First-principles data

formula & symmetry & case & lab value & method & remark & result \\
\hline
Mg$_{2}$VTaN$_{4}$ & P2/m, no. 10 & - & - & DFT-PBEsol & - & lowest zone-centre optic mode frequency (negative when imaginary) 137.9 cm⁻¹ \\
α-MoO$_{3}$ & - & keeping the TeO$_{3}$ lattice & MoO3 (orthorhombic alpha-MoO3, Pnma): smallest direct gap 3.2 eV (nanostructure, diffuse reflectance spectroscopy) & DFT-HSE06 & - & computed lowest direct bandgap 1.735 eV \\
BeAg2SnS4 & #121 & - & - & DFT-PBEsol & doubtful: the gap is so narrow that the bands may be inverted & directionally averaged hole effective mass (harmonic mean) 0.198 m_e \\
NiAlSn & F-43m & - & - & DFT-r2SCAN & without LO-TO splitting & maximum zone-center phonon frequency (no LO-TO splitting) 247 cm⁻¹ \\
W$_{2}$Nb$_{2}$Si$_{7}$Ge & I4mm, no. 107 & - & - & r2SCAN+SOC & - & formation energy -0.32 eV/atom \\
LaRhGe$_{3}$ & I4mm, no. 107 & - & - & PBEsol+DMFT & - & largest persistent d-electron local moment in the paramagnet 0.024 Bohr magnetons; largest unscreened (instantaneous) d-shell local moment 1.170 Bohr magnetons; quasiparticle mass renormalisation 1.023 \\
NaRa2O6Cl & Fm-3m & - & - & DFT-r2SCAN & doubtful & directionally averaged hole effective mass (harmonic mean) 3.188 m_e \\
WZ AlAs & - & - & AlAs (cubic, F-43m): band gap 2.16 eV (indirect) & DFT-r2SCAN & - & computed electronic band gap 2.11 eV \\
Sr$_{2}$Lu$_{2}$Cu$_{2}$Se$_{3}$S$_{3}$ & Cm, no. 8 & under uniaxial strain of +1.5% in the [010] direction & - & DFT-r2SCAN & - & d$_{max}$ from Lu to its first coordination shell 3.352 Å; mean transverse strain ε$_{trans}$ -0.360 % \\
Al$_{5}$P$_{2}$AsSb$_{2}$ & R3m, no. 160 & - & - & DFT-PBEsol & - & elastic stiffness coefficient c$_{33}$ 134.2 GPa; elastic stiffness coefficient c$_{44}$ 30.68 GPa; Hill-averaged Poisson ratio 0.273; Vickers hardness predicted by an empirical model 5.413 GPa; polycrystalline longitudinal elastic wave velocity v$_{l}$ 5.702 km/s; aggregate shear-wave velocity V$_{S}$ 3.184 km/s \\
B2NP & Pmc21 & - & - & DFT-PBEsol & - & formation energy -0.46 eV/atom \\
CsRbK$_{2}$Au$_{2}$Bi$_{2}$ & Pm, no. 6 & - & - & mBEEF & - & volume per atom 40.7 Å^3/atom \\